{"compound": "GeHf2N4", "space_group": "P21/m", "method": "PBEsol", "softest optical mode frequency at q = 0 (negative if unstable) [cm^-1]": 56.34, "average ε_∞": 6.541, "polarization-averaged long-wavelength refractive index": 2.558}
{"compound": "LaNi2P2", "space_group": "I4/mmm", "system": "-2% uniaxial strain along [110]", "method": "PET-MAD-S 1.6 (machine-learned potential)", "remark": "doubtful: it relaxed to a cell whose proportions differ from the given one's by over 8%", "average volume per atom [Å^3/atom]": 15.7, "measured": "unstrained LaNi2P2 (I4/mmm): volume 15.47 Å³/atom (diffraction)"}
{"compound": "Ti2Nb3C2N3", "space_group": "R3m", "system": "at 6 GPa", "method": "PBEsol", "density of states within about 0.2 eV of the Fermi energy [states/eV per atom]": 0.360}
{"compound": "LiSbS₂", "space_group": "Pmmm", "system": "P = 2 GPa", "method": "PBE", "density of states within about 0.2 eV of the Fermi energy [states/eV per atom]": 0.357, "Fermi velocity averaged over the Fermi surface [10⁵ m/s]": 5.201}